First-principles data

Calculations on barium oxide in P6_3/mmc with vdW-DF2 yield a frequency of the lowest Γ-point optical mode (negative values denote imaginary frequencies) of 87.22 cm-1.
Calculations on KNbTe2 in P6_3/mmc with DFT-PBEsol yield an E_form of -0.67 eV/atom.
With DFT-r2SCAN, we obtain for Fe3Hf2Ru3Si3Ti in Imm2 (remark: without LO-TO splitting) a top zone-centre optical mode of 359 cm-1.
Calculations on HfSSe in P3m1 (-0.8% biaxial strain in the (0001) plane) with r2SCAN+D3(BJ) (remark: without LO-TO splitting) yield a top zone-centre optical mode of 328 cm-1.
With DFT-r2SCAN, we obtain for CdHg5S4Te2 in P3m1 (+1% uniaxial strain along [11-20]) an a of 4.330 Å, a lattice parameter c of 21.24 Å, a theoretical density of 7.159 g/cc, a mean distance to the closest neighbouring atom of 2.626 Å, a shortest Hg–neighbor distance in the first coordination shell of 2.548 Å and a maximum distance from Hg to its first-shell neighbors of 2.853 Å.
Calculations on ScIr2Ga in Fm-3m with HSE12 yield a frequency of the lowest Γ-point optical mode (negative values denote imaginary frequencies) of 167.4 cm-1.
With DFT (LDA), we obtain for BaSr2Y in P4/mmm a D(E) averaged from about 0.2 eV below to about 0.2 eV above E_F of 1.492 states/eV per atom and a Fermi velocity averaged over the Fermi surface of 1.770 10⁵ m/s.
Calculations on CsKSe in P4_2/mmc with PET-OMat-S (machine-learned potential) (remark: without LO-TO splitting) yield a top zone-centre optical mode of 113 cm-1.
In the lab, unstrained Al2O3 (corundum, R-3c) shows a highest zone-centre phonon of 751 cm⁻¹ (ceramic, Raman backscattering). Calculations on θ-alumina in C2/m (+1% biaxial strain in the (001) plane) with DFT-r2SCAN (remark: without LO-TO splitting) yield a top zone-centre optical mode of 838 cm-1.
Calculations on ordered LiGaS1.5Se0.5 in C2 with DFT-r2SCAN (remark: without LO-TO splitting) yield a top zone-centre optical mode of 376 cm-1.
With DFT-PBEsol, we obtain for Rb2S2Te in Cmc2_1 (+3% biaxial strain in the (001) plane) an E_strain of 6.984 meV/atom and an average in-plane stress (σ_xx + σ_yy)/2 (tensile > 0) of 1.134 GPa.
With r2SCAN+D3(BJ), we obtain for magnesium boron nitride in P6_3/m (at 6 GPa) a computed lowest direct band-gap energy E_dir of 3.358 eV.
Calculations on AlAsB3N3 in Pm with SevenNet-l3i5 (machine-learned potential) yield a mean atomic volume of 10.6 Å³/atom.
Calculations on AuLaSiZn2 in Imm2 with DFT-r2SCAN yield a mean atomic volume of 19.4 Å³/atom.
Calculations on Na2RbSc3Te6 in Cm with DFT-PBEsol yield a bulk modulus of 34 GPa.
Calculations on LaAg2Al2 in I4/mmm (+3% uniaxial strain along [110]) with DFT-r2SCAN yield a mean atomic volume of 21.7 Å³/atom.
With DFT (LDA), we obtain for Al2MgSe4 in I-42m a bulk modulus of 42 GPa.
With DFT-PBEsol, we obtain for InGa2P2As in I-4m2 a S-wave velocity of the polycrystalline material of 2.947 km/s and a Debye temperature (elastic) of 344.8 K.
When GaAs (F-43m) is measured, the volume is 22.59 Å³/atom (diffraction). With DFT-PBEsol, we obtain for wurtzite GaAs in P63mc a mean atomic volume of 23.0 Å³/atom.
Calculations on CuPd2 in I4/mmm (on the lattice of Au2Cu) with DFT-r2SCAN yield a mean distance to the closest neighbouring atom of 2.702 Å and a ⟨d⟩ from the Pd site to its 12 NNs of 2.830 Å.
Calculations on Al2AuNi in R3m with HSE12s+SOC yield a computed VBM–CBM gap of 0.00 eV.
Calculations on CuRuZn2 in P4/mmm with DFT-r2SCAN yield a D(E) averaged from about 0.2 eV below to about 0.2 eV above E_F of 0.364 states/eV per atom, a Fermi velocity averaged over the Fermi surface of 4.989 10⁵ m/s, a direction-averaged Drude plasma frequency of 4.882 eV, an in-plane Drude plasma frequency of 5.108 eV, a Drude ħω_p (c-axis component) of 4.395 eV and a directionally averaged resistivity–mean free path product of 12.13 10⁻¹⁶ Ω m².
Calculations on Br6MnNa2Sn in R3 with DFT (LDA) (remark: doubtful: it includes the strain energy of another functional's geometry) yield an E_form of -1.22 eV/atom.
In experiments on CuInS2 (chalcopyrite, I-42d), the bulk modulus is 71.1 GPa. Calculations on copper indium sulfide in R3m with DFT-r2SCAN yield a bulk modulus of 68 GPa.
With DFT-PBEsol, we obtain for InAl2GaAs2Sb2 in Pm (remark: without LO-TO splitting) a top zone-centre optical mode of 350 cm-1.
Calculations on PbSnSrTe3 in Imm2 with DFT-PBEsol yield an E_form of -0.78 eV/atom.
When unstrained Co0.25Pt0.75 (Pm-3m) is measured, the saturation moment per atom is 0.7 μB. With DFT (LDA), we obtain for CoPt3 in C2/m (+3.6% biaxial strain in the (001) plane, other dimensions held) a magnetization M of 0.72 μB per atom.
Calculations on SSbZr2 in R3m (on the lattice of Ti2SbS) with DFT-r2SCAN yield a basal-plane ρλ of 11.48 10⁻¹⁶ Ω m² and a c-axis resistivity–mean free path product of 11.60 10⁻¹⁶ Ω m².
With rev-vdW-DF2, we obtain for SSnTe in C2/m (-0.8% biaxial strain in the (100) plane) a mean atomic volume of 29.4 Å³/atom.
With PET-OMAD-S (machine-learned potential), we obtain for half-Heusler titanium cobalt antimonide in F-43m (+0.8% biaxial strain in the (001) plane) a mean atomic volume of 16.6 Å³/atom.
With DFT-HSE06, we obtain for ZnSiAsSb in Cc a computed VBM–CBM gap of 1.45 eV.
Calculations on BiInPTl in Cc with MACE-MPA-0 (machine-learned potential) yield a bulk modulus of 39 GPa.